[RPA@r2SCAN] NiWAs2 in P63/mmc, hexagonal: formation energy = -0.2 eV per atom
[RPA@PBEsol] MnPtNi2 in P4/mmm, tetragonal (remark: doubtful: it includes the strain energy of another functional's geometry): formation energy = -0.3 eV per atom
[DFT-PBEsol] Fe5Si in C2/m, monoclinic, FM state: formation energy = -0.2 eV per atom
[SCAN+rVV10] Ba4PbO5 in I4/m, tetragonal: formation energy = -2.5 eV per atom
[SevenNet-l3i5 (machine-learned potential)] Hf4SeS3Te4 in Cm (remark: doubtful: it includes the strain energy of another functional's geometry): formation energy = -1.2 eV per atom
[optB88-vdW] Cs2NaAgF6 in Fm-3m: formation energy = -2.3 eV per atom
[DFT-HSE06] V3Se2Te4 in P-6m2, hexagonal (remark: doubtful: it includes the strain energy of another functional's geometry): formation energy = -0.6 eV per atom
[SevenNet-l3i5 (machine-learned potential)] Mg3Zn4Te7 in Cm, monoclinic: formation energy = -0.6 eV per atom
[DFT-PBEsol] Ba3ZnN2O in P4/mmm, tetragonal: formation energy = -1.1 eV per atom
[DFT-PBEsol] TiCo2Ge in Pm-3m, cubic: formation energy = -0.4 eV per atom; vs experimental value: TiCo2Ge (Fm-3m): formation enthalpy = -237.2 kJ/mol (powder, 298 K, high-temperature direct synthesis calorimetry)
[DFT-PBEsol] ScAl2B6 in P6/mmm, hexagonal: formation energy = -0.4 eV per atom
[PET-OMat-S (machine-learned potential)] FePdSe4 in P21/c, monoclinic: formation energy = -0.3 eV per atom